Simulation summary

compound & space group & case & theory & remark & top zone-centre optical mode [1/cm] & experiment \\
\hline
Rb₄RuO₄ & C2/m, monoclinic & shear strain of +2.25% between the [100] and [010] directions & GGA-PBEsol & without LO-TO splitting & 687 & - \\
CdGeBi2 & I-42d & - & DFT-LDA & without LO-TO splitting & 189 & - \\
Cs3RbTe2 & P-4m2 & - & r²SCAN & without LO-TO splitting & 79 & - \\
Rb₅NaO₂Te & P4/mmm, tetragonal & - & HISS & without LO-TO splitting & 440 & - \\
La₃YB₄S₁₂ & Pm, monoclinic & - & r²SCAN & without LO-TO splitting & 961 & - \\
cinnabar-type mercury(II) oxide & - & uniaxially strained by +2.4% along [0001] & MACE-MPA-0+D3(BJ) (machine-learned potential) & without LO-TO splitting & 560 & - \\
GaAl₂BAs₄ & P3m1, trigonal & - & rev-vdW-DF2 & without LO-TO splitting & 593 & - \\
NiSiGe & Pmn21 & on the lattice of PtSiGe & PET-OMat-S (machine-learned potential) & without LO-TO splitting & 292 & - \\
MgAgAs-type TiPtGe & - & uniaxially strained by +1% along [001] & r²SCAN & without LO-TO splitting & 249 & - \\
carbon dioxide phase I & - & - & HSE06+D3 & without LO-TO splitting & 2455 & CO2 (alpha-CO2 (cubic), Pa-3): highest zone-centre phonon = 2344 cm⁻¹ (film, 65 K, infrared transmission spectroscopy) \\
Hf₂CuNi₃Al₂ & P4̄m2, tetragonal & - & GGA-PBEsol & without LO-TO splitting & 298 & - \\
CsRbSn₂O₃ & R3̄m, rhombohedral & -0.8% (101̄0) biaxial strain & PET-OMAD-S (machine-learned potential) & without LO-TO splitting & 666 & - \\